Simulation summary

Fe2CoNi in R3m, (11-20) surface, 6.2 Å film by r²SCAN → calculated band gap 0.00 eV
KRhSe2 in P-3m1, No. 164 by HSEsol → calculated band gap 1.77 eV
Ag3Al2Ba3CdGe6 in F222, No. 22 by r²SCAN → calculated band gap 0.00 eV
SrZnO2 in Pnma, (100) surface, 11.6 Å film by HSE03 (remark: doubtful: the cells may differ in a second way, such as a distortion that only some of them made, so their differences needn't come from the stated change) → calculated band gap 2.29 eV; vs experimental value: SrZnO2 (Pnma): band gap 3.95 eV (nanostructure, optical absorption edge)
GaIn2PSb2(100) surface in I-4m2, No. 119, 6.6 Å thick layer by HSE06 → calculated band gap 0.57 eV
Fe2NiPd3, (100) thin film, ~12 Å thick ({112} of the parent tetragonal lattice), outermost Fe replaced by Ru by PBEsol → calculated band gap 0.00 eV
InMgNi(010) surface in Pnma, No. 62, 8.6 Å thick layer by HSE06 → calculated band gap 0.00 eV
AuBa2Se(001) surface in Pmmn, No. 59, 9.4 Å thick layer by HSEsol → calculated band gap 0.00 eV
Zn2InAl2 in I4/mmm, (100) surface, 7.9 Å film by LDA → calculated band gap 0.00 eV
Ag4Al3 in Immm, (100) surface, 7.6 Å film by HSE06 → calculated band gap 0.00 eV
SnTe4Y2 in C2/m, No. 12 by HSE06 → calculated band gap 0.93 eV
Al5Co2NiRu2(11-20) surface in R-3m, No. 166, 6.1 Å thick layer by PBEsol → calculated band gap 0.00 eV
AgMg6Pt5, (001) thin film, ~14 Å thick ({101} of the parent tetragonal lattice) by HSE06 → calculated band gap 0.00 eV
CrRh3 in P-6m2, (11-20) surface, 8.0 Å film by HSE03 → calculated band gap 0.00 eV
Al4ScY3(110) surface in P4/mmm, No. 123, 7.4 Å thick layer by HSE06 → calculated band gap 0.00 eV
La2MnReIn10 in I4/mmm by PBEsol → calculated band gap 0.00 eV
CaO4Sc2 in Cmcm, No. 63 by HSE06 → calculated band gap 4.52 eV
As2Ni4Y in P4_2/mnm, No. 136 by HSE06 → calculated band gap 0.00 eV
Ge6Ir4La in I-42m, No. 121 by HSE06 → calculated band gap 0.00 eV
Hf2CSb in P63/mmc, (11-20) surface, 8.4 Å film by rev-vdW-DF2 → calculated band gap 0.00 eV
BaEu2NiO5(100) surface in Immm, No. 71, 3.8 Å thick layer by HSE06 (remark: doubtful) → calculated band gap 1.33 eV
Ba5MgSr4 in P4/mmm, No. 123 by HSE06 → calculated band gap 0.00 eV
zinc-blende BePo in F-43m, (110) surface, 12.3 Å film by HISS+SOC → calculated band gap 1.54 eV
AsMo2S2(010) surface in P2_1/m, No. 11, 9.5 Å thick layer by HSE06 → calculated band gap 0.00 eV
Cr3Fe in R-3m, No. 166 by MS1 → calculated band gap 0.00 eV
InPdU in P-62m, No. 189 by r²SCAN → calculated band gap 0.00 eV; vs experimental value: band gap 0 eV (ZrNiAl type, a metal, no gap)
Cu3NiSe8Zn2 in Imm2, No. 44 by PBEsol → calculated band gap 0.00 eV
Ga2Y3Zn, (110) thin film, about 10 Å thick, with tin in place of the outermost gallium by r²SCAN → calculated band gap 0.00 eV
CaGaPdSr in Amm2, No. 38 by HSE06 → calculated band gap 0.00 eV
Co8Fe3Pd2 in C2/m, No. 12 by SCAN+rVV10 → calculated band gap 0.00 eV
Mo8NbTa2(100) surface in C2/m, No. 12, 7.8 Å thick layer by HSE06 → calculated band gap 0.00 eV
Ta2Nb in I4/mmm, (100) surface, 6.6 Å film by HSE06 → calculated band gap 0.00 eV